formula	symmetry	system	method	remark	result	experiment
Al₂Ba₃In₂	Immm, #71	-	DFT-r2SCAN	-	crystallographic density Dx 4.429 g cm⁻³; mean nearest-neighbour (NN) spacing 3.119 Å; lattice parameter a 4.745 Å; b-axis length 5.254 Å; c 20.92 Å; mean bond length between the In site and its 2 nearest neighbours 2.768 Å	-
CaO₆PbZr₂	Amm2, #38	-	DFT-PBEsol	-	crystallographic density Dx 6.349 g cm⁻³; mean nearest-neighbour (NN) spacing 2.111 Å; lattice parameter a 4.080 Å; b-axis length 8.090 Å; c 8.331 Å; minimum nearest-neighbour distance for Pb 2.411 Å	-
CrNbS₄	P6̄m2, #187	-	rVV10	doubtful	crystallographic density Dx 4.108 g cm⁻³; mean nearest-neighbour (NN) spacing 2.417 Å; lattice parameter a 3.241 Å; c 12.14 Å; mean bond length between the S site and its 3 nearest neighbours 2.417 Å	-
L12 TiPt3	Pm-3m	+0.5% biaxial strain in the (110) plane	DFT-PBEsol	-	crystallographic density Dx 17.64 g cm⁻³; mean nearest-neighbour (NN) spacing 2.746 Å; min. Ti–1NN distance 2.746 Å; longest Ti–neighbour distance in the first coordination sphere 2.770 Å; strain along the (110) plane normal -0.370 %	-
AlAsBiIn	Pmm2, #25	-	DFT-PBEsol	-	crystallographic density Dx 5.929 g cm⁻³; mean nearest-neighbour (NN) spacing 2.611 Å; lattice parameter a 4.342 Å; b-axis length 4.413 Å; c 6.223 Å; mean bond length between the Bi site and its 4 nearest neighbours 2.779 Å	-
HfNbO₆Sr₂	P4/mmm, #123	-	DFT-PBEsol	-	crystallographic density Dx 6.720 g cm⁻³; mean nearest-neighbour (NN) spacing 2.190 Å; lattice parameter a 4.059 Å; c 8.141 Å; mean bond length between the Sr site and its 12 nearest neighbours 2.873 Å	-
Co₂V	P3̄m1, #164	-	DFT-PBEsol	-	crystallographic density Dx 8.543 g cm⁻³; mean nearest-neighbour (NN) spacing 2.464 Å; lattice parameter a 2.496 Å; c 6.084 Å; mean bond length between the Co site and its 12 nearest neighbours 2.487 Å	-
AgAlCuNi	F4̄3m, #216	-	DFT-PBE	-	crystallographic density Dx 7.825 g cm⁻³; mean nearest-neighbour (NN) spacing 2.607 Å; lattice parameter a 6.020 Å; mean bond length between the Al site and its 8 nearest neighbours 2.607 Å	-
GaSb₃Se₂Te₄	Cm, #8	-	DFT-PBEsol	-	crystallographic density Dx 6.382 g cm⁻³; mean nearest-neighbour (NN) spacing 2.805 Å; lattice parameter a 19.75 Å; b-axis length 4.108 Å; c 7.179 Å; conventional unit-cell parameter β 99.67 degrees	-
GaN₄NbSr₂	P4mm, #99	-	DFT-PBEsol	-	crystallographic density Dx 5.505 g cm⁻³; mean nearest-neighbour (NN) spacing 2.081 Å; lattice parameter a 3.892 Å; c 7.845 Å; average first-shell bond length around the Nb site 1.867 Å	-
MoS₄Ta	P6̄m2, #187	-	PBE+D3(BJ)	-	crystallographic density Dx 6.208 g cm⁻³; mean nearest-neighbour (NN) spacing 2.433 Å; lattice parameter a 3.228 Å; c 12.01 Å; mean bond length between the Ta site and its 6 nearest neighbours 2.450 Å	-
PZT 50/50	P4/mmm, #123	-	DFT-PBE	-	crystallographic density Dx 7.977 g cm⁻³; mean nearest-neighbour (NN) spacing 2.173 Å; lattice parameter a 5.743 Å; c 4.099 Å	-
Br₅ClFeNi₂	P3m1, #156	-	rVV10	-	crystallographic density Dx 4.771 g cm⁻³; mean nearest-neighbour (NN) spacing 2.564 Å; lattice parameter a 3.684 Å; c 18.01 Å; mean bond length between the Ni site and its 6 nearest neighbours 2.543 Å	-
cuprous oxide	Pn3̄m, #224	-0.75% biaxial strain in the (001) plane	DFT-PBEsol	-	crystallographic density Dx 6.281 g cm⁻³; mean nearest-neighbour (NN) spacing 1.832 Å; min. Cu–1NN distance 1.832 Å; longest Cu–neighbour distance in the first coordination sphere 1.832 Å; strain along the (001) plane normal 1.337 %	unstrained Cu2O (Pn-3m): density 6 g/cm³ (293 to 298 K)
A15 Nb₃Si	-	-	DFT-PBE	-	crystallographic density Dx 7.638 g cm⁻³; mean nearest-neighbour (NN) spacing 2.630 Å; lattice parameter a 5.110 Å; mean bond length between the Nb site and its 14 nearest neighbours 2.969 Å	a = 5.091 Å (X-ray diffraction); Nb3Si (Ti3P type, P42/n): density 7.52 g/cm³ (from lattice parameters)
sodium hexafluoroantimonate	Fm3̄m, #225	-0.8% uniaxial strain along [110]	DFT-PBEsol	-	crystallographic density Dx 2.876 g cm⁻³; mean nearest-neighbour (NN) spacing 1.958 Å; min. F–1NN distance 1.908 Å; longest F–neighbour distance in the first coordination sphere 1.909 Å; average lateral strain 0.322 %	-
trinickel silicide	Pm3̄m, #221	+2% biaxial strain in the (001) plane	DFT-PBEsol	-	crystallographic density Dx 8.029 g cm⁻³; mean nearest-neighbour (NN) spacing 2.447 Å; min. Ni–1NN distance 2.447 Å; longest Ni–neighbour distance in the first coordination sphere 2.496 Å; strain along the (001) plane normal -2.100 %	unstrained Ni3Si (cubic, Pm-3m): density 7.87 g/cm³ (calculated from X-ray lattice constants)
Hf₃NbO₈	P4/mmm, #123	-	DFT-PBE	-	crystallographic density Dx 9.723 g cm⁻³; mean nearest-neighbour (NN) spacing 2.186 Å; lattice parameter a 3.580 Å; c 10.08 Å; mean bond length between the Nb site and its 8 nearest neighbours 2.175 Å	-
W2Se3Te	P-3m1	-	PBE+D3(BJ)	-	crystallographic density Dx 9.700 g cm⁻³; mean nearest-neighbour (NN) spacing 2.569 Å; lattice parameter a 3.332 Å; c 26.07 Å; mean bond length between the W site and its 6 nearest neighbours 2.583 Å	-
O₆SnSr₂Zr	Pmm2, #25	-	DFT-PBEsol	-	crystallographic density Dx 5.795 g cm⁻³; mean nearest-neighbour (NN) spacing 2.187 Å; lattice parameter a 4.107 Å; b-axis length 8.155 Å; c 4.117 Å; mean bond length between the Sn site and its 6 nearest neighbours 2.043 Å	-
Au₂InZr₂	P4/mbm, #127	-	DFT-PBEsol	-	crystallographic density Dx 11.41 g cm⁻³; mean nearest-neighbour (NN) spacing 2.787 Å; lattice parameter a 7.503 Å; c 3.573 Å; mean bond length between the Au site and its 9 nearest neighbours 2.860 Å	-
Cd₂Li₂NSb	R3m, #160	-	DFT-PBEsol	-	crystallographic density Dx 5.711 g cm⁻³; mean nearest-neighbour (NN) spacing 2.347 Å; lattice parameter a 4.256 Å; c 20.82 Å; mean bond length between the Sb site and its 8 nearest neighbours 2.820 Å	-
γ-Cu₃Sn	-	-	DFT-PBEsol	-	crystallographic density Dx 9.220 g cm⁻³; mean nearest-neighbour (NN) spacing 2.625 Å; lattice parameter a 6.063 Å; mean bond length between the Cu site and its 8 nearest neighbours 2.625 Å	a = 6.11 Å (γ, cF16); Cu3Sn (phase not stated): density 8.9 g/cm³ (298 K)
CdSnTe₂	P4mm, #99	-	r2SCAN+rVV10	-	crystallographic density Dx 6.161 g cm⁻³; mean nearest-neighbour (NN) spacing 2.929 Å; lattice parameter a 5.592 Å; c 4.191 Å; mean bond length between the Te site and its 4 nearest neighbours 2.997 Å	-